DFT results

compound & symmetry & system & experiment & method & remark & result \\
\hline
B2 LuIr & Pm$\bar{3}$m, #221 & +0.5% (001) biaxial strain & unstrained LuIr (Pm-3m): volume 18.50 Å³/atom (diffraction) & DFT-r2SCAN & - & average volume per atom 18.8 Å³ per atom \\
B2 LuAg & - & - & - & WC & - & B$_0$ 94 GPa \\
cubic Li$_3$Bi & Fm$\bar{3}$m, #225 & - & - & CHGNet 0.3.0 (machine-learned potential) & without LO-TO splitting & maximum zone-center phonon frequency (no LO-TO splitting) 272 cm-1 \\
trigonal ordered CrSe$_{0.5}$Te$_{0.5}$ & P3m1, #156 & - & - & DFT-PBE & not the ground state & D(E) averaged from about 0.2 eV below to about 0.2 eV above E$_F$ 1.108 states/eV per atom; mean Fermi velocity ⟨v$_F$⟩ 2.796 10⁵ m/s; maximum spin magnetic moment on a single atom 3.226 μ_B \\
hexagonal WVS2Se2 & P-6m2, No. 187 & - & - & optB88-vdW & - & theoretical E$_g$ 0.00 eV \\
rhombohedral Sn$_4$GeSeTe$_4$ & R3m, #160 & +2.4% (0001) biaxial strain & - & PET-OMAD-S (machine-learned potential) & - & average volume per atom 29.4 Å³ per atom \\
rhombohedral LiSbOS & R3m, #160 & - & - & HSE06@PBE & - & theoretical E$_g$ 2.20 eV \\
monoclinic Mo$_6$C$_5$ & C2/m, #12 & - & - & PET-OMAD-S (machine-learned potential) & - & average volume per atom 10.7 Å³ per atom \\